* ordered ZnSe0.2S0.8 (space group I-4): HSEsol calculated E_gap 3.08 eV
* PrBO3 (space group Pnma): HSE06 (remark: 4f levels left out) calculated E_gap 6.38 eV
* TlInS2 (space group C2/c), no spin: r²SCAN+rVV10 calculated E_gap 1.76 eV [lab value: TlInS2 (layered, C2/c): band gap = 2.28 eV (fundamental absorption edge)]
* LuFe4P2 (space group P4_2/mnm): PBEsol calculated E_gap 0.00 eV